Calculated properties

crystal; symmetry; system; theory; remark; result; lab value
monoclinic ZrTaO₄ (001) surface; No. 14; slab thickness = 7.9 Å; hybrid DFT (HSE06); -; workfunction 3.3 eV; -
monoclinic Hf₂Te₃; No. 11; -; PET-OMAD-S (machine-learned potential); -; volume 27 Å³/atom; -
CaRhSi; P4/nmm; -; r2SCAN+SOC; -; volume 20 Å³/atom; -
Ba4In2O; P21/m; C substituting for O, 1 in 4; vdW-DF2; -; DOS within ~0.4 eV of EF 0.795 states/eV per atom; -
orthorhombic La₂Pt₃IrSn₄; No. 21; V(La) (q = 0), 30 atoms/cell; DFT (r2SCAN); -; DOS within ~0.4 eV of EF 0.528 states/eV per atom; -
tetragonal Pd₅Cu₂Sb (100) surface; No. 139; slab thickness = 10.1 Å; optPBE-vdW; doubtful: it includes the strain energy of another functional's geometry; E_surf 1.4 J m⁻²; -
Mo2VSnS8; P3m1; -; hybrid DFT (HSE06); -; "DOS within ~0.4 eV of EF 0.064 states/eV per atom; DOS spin polarization near EF 28.45 %; largest atomic spin magnetic moment 1.172 Bohr magnetons"; -
tetragonal Ba₃Cu₂O₆ (101) surface; No. 139; slab thickness = 11.5 Å; vdW-DF-cx; doubtful: it includes the strain energy of another functional's geometry; E_surf 1.0 J m⁻²; -
monoclinic Cd₃Zn₃S₄Se₂; No. 5; -; DFT (r2SCAN); -; calculated minimum direct band gap 1.707 eV; -
vacancy-ordered double perovskite Cs₂TeBr₆ (111) surface; -; slab thickness = 12.6 Å; DFT (PBEsol); -; calculated electronic band gap 2.1 eV; bulk Cs2TeBr6 (Fm-3m): optical gap 2.68 eV (powder, UV-visible absorption)
AuAl7; Fm-3m; -; optB88-vdW; doubtful; DOS within ~0.4 eV of EF 0.369 states/eV per atom; -
monoclinic La₆GeTe₅; No. 12; Br(Te) (site 3 of 3), 1 in every 15 substituted; hybrid DFT (HSE06); -; DOS within ~0.4 eV of EF 0.435 states/eV per atom; -
orthorhombic NbRh; No. 51; Ni(Rh) (site 2 of 2), 1 in every 12 substituted; DFT (r2SCAN); -; substitution energy 0.7 eV; -
hexagonal Ta₅Nb₂N₇; No. 187; W(Nb), x_W = 16.7%; DFT-LDA; -; calculated ε(lowest unoccupied) − ε(highest occupied) 0.000 eV; -
tetragonal BaLaSb; No. 139; Laᵢ (q = 0), 30 atoms/cell; DFT (PBEsol); -; DOS within ~0.4 eV of EF 1.061 states/eV per atom; -
orthorhombic Zr₃S (010) surface; No. 63; slab thickness = 10.0 Å; r2SCAN+SOC; -; DOS within ~0.2 eV of EF 0.954 states/eV per atom; -